Simulation summary

formula & space group & theory & remark & result & experiment \\
\hline
Cs2CdCl2F2 & I4/mmm & GGA-PBE & - & shear modulus (Hill average) 7.69 GPa; Young's modulus (Hill average) 20.51 GPa; elastic constant C11 32.63 GPa; elastic constant C12 5.64 GPa; elastic constant C13 16.64 GPa; elastic constant C33 55.10 GPa & - \\
nickel tin antimonide (Ni3Sn2Sb2) & #12 & SevenNet-0 (machine-learned potential) & - & shear modulus (Hill average) 13.37 GPa; Young's modulus (Hill average) 37.82 GPa & - \\
indium gallium aluminum nitride (In2Ga3AlN6) & #156 & GFN1-xTB (tight binding) & - & shear modulus (Hill average) 40.85 GPa; Young's modulus (Hill average) 106.5 GPa; elastic constant C11 148.2 GPa; elastic constant C12 61.98 GPa; elastic constant C13 54.65 GPa; elastic constant C33 174.9 GPa & - \\
manganese iridium germanide (Mn2IrGe) & #216 & PET-OMat-S (machine-learned potential) & - & shear modulus (Hill average) 86.40 GPa; Young's modulus (Hill average) 228.6 GPa; elastic constant C11 297.1 GPa; elastic constant C12 174.5 GPa; elastic constant C44 108.7 GPa; Poisson's ratio (Hill average) 0.323 & - \\
Pd-Ni compound Pd3Ni4 & #166 & SevenNet-l3i5 (machine-learned potential) & - & shear modulus (Hill average) 63.34 GPa; Young's modulus (Hill average) 170.3 GPa; elastic constant C11 310.1 GPa; elastic constant C12 161.9 GPa; elastic constant C13 100.8 GPa; elastic constant C33 298.7 GPa & - \\
palladium nickel boride (PdNiB) & #31 & SevenNet-0 (machine-learned potential) & - & shear modulus (Hill average) 20.24 GPa; Young's modulus (Hill average) 58.74 GPa; Poisson's ratio (Hill average) 0.452; longitudinal speed of sound in a polycrystal 5.144 km/s; transverse speed of sound in a polycrystal 1.530 km/s; elastic Debye temperature 231.6 K & - \\
Y2Sc6AlInN10 & #1 & PET-OMAD-S (machine-learned potential) & - & shear modulus (Hill average) 123.9 GPa; Young's modulus (Hill average) 303.1 GPa; highest zone-centre vibration of the computed cell 637.2 cm⁻¹; energy of mixing from YSc3InN5 and YSc3AlN5 in the Cm structure 4.838 meV/atom; Poisson's ratio (Hill average) 0.223; longitudinal speed of sound in a polycrystal 8.189 km/s & - \\
ScNbAlGaSb2 & #8 & MACE-MPA-0 (machine-learned potential) & - & shear modulus (Hill average) 38.35 GPa; Young's modulus (Hill average) 100.5 GPa; highest zone-centre vibration of the computed cell 304.8 cm⁻¹; energy of mixing from ScNbGa2Sb2 and ScNbAl2Sb2 in the Amm2 structure -2.368 meV/atom & - \\
SnSi2Ge3 & #156 & GGA-PBEsol & - & shear modulus (Hill average) 43.30 GPa; Young's modulus (Hill average) 107.3 GPa; elastic constant C11 129.3 GPa; elastic constant C12 40.47 GPa; elastic constant C13 33.07 GPa; elastic constant C33 145.9 GPa & - \\
lanthanum yttrium scandium oxide (LaY2ScO6) & #146 & SevenNet-l3i5+D3(BJ) (machine-learned potential) & - & shear modulus (Hill average) 58.81 GPa; Young's modulus (Hill average) 153.7 GPa; elastic constant C11 258.6 GPa; elastic constant C12 129.9 GPa; elastic constant C13 84.67 GPa; elastic constant C33 146.4 GPa & - \\
tantalum titanium carbide (TaTi4C5) & #166 & GFN1-xTB (tight binding) & - & shear modulus (Hill average) 162.0 GPa; Young's modulus (Hill average) 404.2 GPa; elastic constant C11 489.8 GPa; elastic constant C12 159.6 GPa; elastic constant C13 164.4 GPa; elastic constant C33 443.3 GPa & - \\
aluminum nitride (AlN) & #216 & SevenNet-l3i5 (machine-learned potential) & - & shear modulus (Hill average) 112.4 GPa; Young's modulus (Hill average) 285.2 GPa; elastic constant C11 285.6 GPa; elastic constant C12 165.3 GPa; elastic constant C44 170.8 GPa; Poisson's ratio (Hill average) 0.269 & AlN (P63mc): shear modulus 128 GPa (isotropic average), Young's modulus 345 GPa (298 K), Poisson's ratio 0.25 (ceramic, 298 K) \\
Ga2AlAsSb2 & #44 & MACE-MPA-0 (machine-learned potential) & - & shear modulus (Hill average) 27.04 GPa; Young's modulus (Hill average) 69.31 GPa; Poisson's ratio (Hill average) 0.281; Vickers hardness (empirical estimate) 4.084 GPa; longitudinal speed of sound in a polycrystal 4.275 km/s; transverse speed of sound in a polycrystal 2.358 km/s & - \\
galena (PbS) & #225 & rVV10+SOC & doubtful & shear modulus (Hill average) 28.82 GPa; Young's modulus (Hill average) 73.47 GPa; elastic constant C11 126.6 GPa; elastic constant C12 18.29 GPa; elastic constant C44 18.36 GPa; Poisson's ratio (Hill average) 0.275 & shear modulus 31.9 GPa (295 K, Voigt-Reuss-Hill average of measured elastic constants), Young's modulus 84 GPa (cubic, 293 K, polycrystal average from single-crystal data), C11 127 GPa (galena, single crystal, 298 K), C12 28.9 GPa (galena, 298 K), C44 24.8 GPa (300 K), Poisson's ratio 0.28 (galena, isotropic mean value for mineral) \\
Ti2N2O & #36 & MACE-MPA-0 (machine-learned potential) & - & shear modulus (Hill average) 25.72 GPa; Young's modulus (Hill average) 68.69 GPa; Poisson's ratio (Hill average) 0.335; longitudinal speed of sound in a polycrystal 6.138 km/s; transverse speed of sound in a polycrystal 3.056 km/s; elastic Debye temperature 398.2 K & - \\
V2CO & #166 & PET-OMat-S (machine-learned potential) & - & shear modulus (Hill average) 100.4 GPa; Young's modulus (Hill average) 255.7 GPa; elastic constant C11 330.7 GPa; elastic constant C12 126.4 GPa; elastic constant C13 112.9 GPa; elastic constant C33 329.7 GPa & - \\